Calculated properties

hafnium titanium tantalum silicide (HfTi2TaSi8) (space group Pm); DFT-r2SCAN; D(E) averaged from about 0.4 eV below to about 0.4 eV above EF 0.339 states/eV per atom
gallium phosphide (GaP); DFT (LDA); mean atomic volume 19.6 Å^3/atom; vs observed: volume = 20.24 Å³/atom (diffraction)
NiV2 intermetallic (space group Fm-3m); DFT-PBE; lowest optical-branch frequency at the BZ center (negative for an imaginary mode) 213.9 cm^-1
Cs4AlVP4 (space group I222); SevenNet-0 (machine-learned potential); shear modulus (VRH average) 9.60 GPa; Young's modulus (Voigt–Reuss–Hill average) 24.86 GPa